At the PBEsol+SOC level, L12-ordered Fe$_{3}$Pt shows a density of states within about 0.4 eV of the Fermi level of 1.255 states/eV per atom, a largest spin moment on one atom of 2.556 μB and a largest orbital moment on one atom, in size of 0.079 μB. In the lab, it shows an ordered moment of 2.7 μB (for Fe).
At the DFT (PBEsol) level, D019 MoCo$_{3}$ shows a density of states within about 0.4 eV of the Fermi level of 0.907 states/eV per atom, a spin polarisation near the Fermi level of -1.27 % and a largest spin moment on one atom of 0.315 μB.
At the DFT (PBEsol) level, FeCoPt3Ni4 (Cm) shows a density of states within about 0.4 eV of the Fermi level of 1.118 states/eV per atom, a spin polarisation near the Fermi level of -41.16 %, a shear modulus (Hill average) of 104.3 GPa, a Young's modulus (Hill average) of 273.5 GPa, a highest zone-centre vibration of the computed cell of 253.2 cm⁻¹ and a largest spin moment on one atom of 2.875 μB.
At the DFT (PBEsol) level, triclinic Ag-Au-Sn compound Ag$_{9}$AuSn$_{4}$ (P1) (two solute atoms far from each other) shows a density of states within about 0.4 eV of the Fermi level of 0.305 states/eV per atom and an interaction energy of the pair (negative for attraction) of 0.001 eV.
According to DFT (PBEsol), a neutral Zn-on-La antisite in La2Zn3GaGe4 (P-4m2) (30-atom cell) has a density of states within about 0.4 eV of the Fermi level of 0.312 states/eV per atom.
According to DFT (r2SCAN), Te substituting for Cd in CdO (Fm-3m) (25% Te) has a density of states within about 0.4 eV of the Fermi level of 0.309 states/eV per atom.
According to DFT (PBEsol), the neutral V$_\text{Al}$ defect in cubic Pt-Al compound Pt$_{7}$Al (Fm$\bar{3}$m) (32-atom supercell) has a density of states within about 0.4 eV of the Fermi level of 1.006 states/eV per atom.
According to SOGGA11, the neutral Y$_\text{Ni}$ defect in hexagonal yttrium nickel phosphide (YNiP) (P6$_{3}$/mmc) (36-atom supercell) (remark: doubtful: the average over energy may be far from the value at the Fermi level itself, and can even change the other way) has a density of states within about 0.4 eV of the Fermi level of 0.491 states/eV per atom.
At the DFT-LDA level, the Rh$_\text{Co}$ defect in full-Heusler Co$_{2}$FeSi (1 out of 16) shows a density of states within about 0.4 eV of the Fermi level of 1.222 states/eV per atom, a spin polarisation near the Fermi level of -64.18 %, a net spin moment of the cell of 37.93 μB and a largest spin moment on one atom of 2.521 μB.
At the HSE12 level, a neutral Y vacancy in YPt4GaAl2 (R-3m) (32-atom cell) shows a density of states within about 0.4 eV of the Fermi level of 0.262 states/eV per atom.
According to DFT (PBEsol), monoclinic hafnium platinum nickel silicide (HfPt$_{2}$NiSi$_{4}$) (Pm) has a density of states within about 0.4 eV of the Fermi level of 0.352 states/eV per atom.
At the LAK level, TiVSi (P4/nmm) shows a density of states within about 0.4 eV of the Fermi level of 0.519 states/eV per atom.
According to DFT (PBEsol), cubic Rh-Co-Al compound RhCoAl$_{2}$ (Fm$\bar{3}$m) has a density of states within about 0.4 eV of the Fermi level of 0.407 states/eV per atom.
According to r²SCAN+D3(BJ), the B$_\text{Se}$ defect in a sheet of Pd$_{2}$Te$_{2}$SeS (1 out of 4) has a density of states within about 0.4 eV of the Fermi level of 0.430 states/eV per atom.
At the DFT (PBEsol) level, rhombohedral V-W compound V$_{9}$W$_{4}$ (R$\bar{3}$m) shows a density of states within about 0.4 eV of the Fermi level of 0.877 states/eV per atom.
According to DFT (PBEsol), the neutral Ag$_\text{Cu}$ defect in tetragonal Ni-Ag-Cu-Sn compound Ni$_{3}$AgCu$_{2}$Sn$_{2}$ (P$\bar{4}$m2) (32-atom supercell) has a density of states within about 0.4 eV of the Fermi level of 0.511 states/eV per atom.
At the DFT (r2SCAN) level, cubic Ag$_{6}$SbAsO$_{8}$ (P23) shows a density of states within about 0.4 eV of the Fermi level of 0.331 states/eV per atom.
According to r²SCAN+D3(BJ)-ATM, the neutral V$_\text{Sr}$ defect in tetragonal strontium silver oxide (SrAgO$_{2}$) (P4/mmm) (32-atom supercell) has a density of states within about 0.4 eV of the Fermi level of 0.244 states/eV per atom.
According to HSEsol, a neutral Rh-on-Ru antisite (site 1 of 3) in Y4Ru3Rh (P4/mmm) (32-atom cell) has a density of states within about 0.4 eV of the Fermi level of 0.455 states/eV per atom.
At the PBEsol+SOC level, the Pd$_\text{Ir}$ defect in cubic Ir-Rh-Zn-Ga compound IrRhZnGa (F$\bar{4}$3m) (25% Pd-doped) shows a density of states within about 0.4 eV of the Fermi level of 0.243 states/eV per atom.
At the rev-vdW-DF2 level, triclinic titanium nitride (Ti$_{5}$N$_{2}$) (P$\bar{1}$) shows a density of states within about 0.4 eV of the Fermi level of 0.742 states/eV per atom.
According to r²SCAN+SOC, the Ag$_\text{Pd}$ defect in hexagonal lanthanum palladium phosphide (LaPdP) (P6$_{3}$/mmc) (1 out of 8) (remark: doubtful) has a density of states within about 0.4 eV of the Fermi level of 0.498 states/eV per atom.
At the DFT (r2SCAN) level, the neutral V$_\text{Cr}$ defect (6-fold site) in tetragonal copper chromium selenide (CuCr$_{5}$Se$_{8}$) (I$\bar{4}$m2) (28-atom supercell) shows a density of states within about 0.4 eV of the Fermi level of 0.333 states/eV per atom, a spin polarisation near the Fermi level of 68.10 %, a net spin moment of the cell of 24.01 μB and a largest spin moment on one atom of 3.227 μB.
At the r²SCAN+D3(BJ)-ATM level, orthorhombic titanium vanadium silicide (Ti$_{2}$VSi$_{3}$) (Amm2) shows a density of states within about 0.4 eV of the Fermi level of 0.588 states/eV per atom.
According to DFT (r2SCAN), the neutral Ge$_\text{Se}$ defect (3-fold site) in cubic Cr$_{4}$GeSe$_{8}$ (F$\bar{4}$3m) (26-atom supercell) (remark: doubtful: the cell isn't fully relaxed) has a density of states within about 0.4 eV of the Fermi level of 0.284 states/eV per atom, a spin polarisation near the Fermi level of 7.63 %, a net spin moment of the cell of 22.28 μB and a largest spin moment on one atom of 3.027 μB.
At the DFT-LDA level, orthorhombic La-In-Ga compound La$_{3}$InGa (Fmmm) shows a density of states within about 0.4 eV of the Fermi level of 0.862 states/eV per atom.
According to OFR2, C15 TaCr$_{2}$ has a density of states within about 0.4 eV of the Fermi level of 1.007 states/eV per atom.
At the vdW-DF2 level, the neutral V$_\text{W}$ defect (site 1 of 2) in trigonal chromium titanium tungsten nitride (Cr$_{2}$TiW$_{2}$N$_{5}$) (P3m1) (40-atom supercell) shows a density of states within about 0.4 eV of the Fermi level of 0.765 states/eV per atom, a spin polarisation near the Fermi level of 0.16 %, a net spin moment of the cell of 0.236 μB and a largest spin moment on one atom of 0.149 μB.
At the DFT (PBEsol) level, the neutral V$_\text{Mg}$ defect (7-fold site) in rhombohedral Mg-Pd-Ag compound Mg$_{4}$PdAg$_{2}$ (R$\bar{3}$m) (28-atom supercell) shows a density of states within about 0.4 eV of the Fermi level of 0.359 states/eV per atom.
According to r²SCAN+SOC, trigonal tantalum molybdenum carbide (TaMoC$_{2}$) (P$\bar{3}$m1) has a density of states within about 0.4 eV of the Fermi level of 0.571 states/eV per atom.
At the OFR2 level, tetragonal ZrNbW$_{4}$Cr$_{2}$N$_{4}$ (I4mm) shows a density of states within about 0.4 eV of the Fermi level of 0.359 states/eV per atom.
According to r²SCAN+SOC, Ta substituting for Zr (site 3 of 3) in Zr5Ru6Al (C2/m) (1 in 10) has a density of states within about 0.4 eV of the Fermi level of 0.228 states/eV per atom.